Mg2SSe (No. 156)
functional: DFT (PBE)
lowest q = 0 optical phonon frequency ν_opt (minus sign if imaginary): 45.25 cm^-1

WHfO4 (No. 7)
functional: DFT (PBEsol)
remark: doubtful: the average over energy may be far from the value at the Fermi level itself, and can even change the other way
electronic DOS in a window of about ±0.4 eV centered on the Fermi energy: 0.341 states/eV per atom

SiGe (No. 156)
functional: DFT (PBE)
mean atomic volume: 22 Å3/atom

Ga2InScO6 (No. 164)
functional: DFT (PBEsol)
formation energy from the elements: -2.3 eV per atom

γ-silicon nitride
functional: DFT (PBE)
lowest q = 0 optical phonon frequency ν_opt (minus sign if imaginary): 304.6 cm^-1
direction-averaged optical dielectric constant: 5.292
directionally averaged long-wavelength refractive index: 2.300
birefringence (ne − no): 0.000
experimental value: Si3N4 (amorphous): refractive index = 2 (at 1060 nm, 298 K); Si3N4 (phase not stated): electronic permittivity = 4

marcasite iron disulfide, uniaxial strain ε = +1.6% along [001]
functional: DFT (PBE)
remark: without LO-TO splitting
highest optical phonon frequency at Γ: 460 cm^-1
experimental value: unstrained FeS2 (Pnnm): highest zone-centre phonon = 455 cm⁻¹ (Raman scattering)

Mg2Zn2S2SeTe (P1), -1% biaxial strain in the (001) plane
functional: DFT (PBE)
lattice constant a: 6.632 angstrom
b lattice parameter: 7.071 angstrom
c lattice constant: 8.373 angstrom
density: 3.807 g/cc
mean nearest-neighbour distance: 2.445 angstrom
shortest center-to-vertex distance in the Zn coordination polyhedron: 2.352 angstrom

AlCuCo (No. 69)
functional: EAM (force field)
remark: doubtful: it relaxed to a cell whose proportions differ from the given one's by over 8%; without LO-TO splitting
highest optical phonon frequency at Γ: 338 cm^-1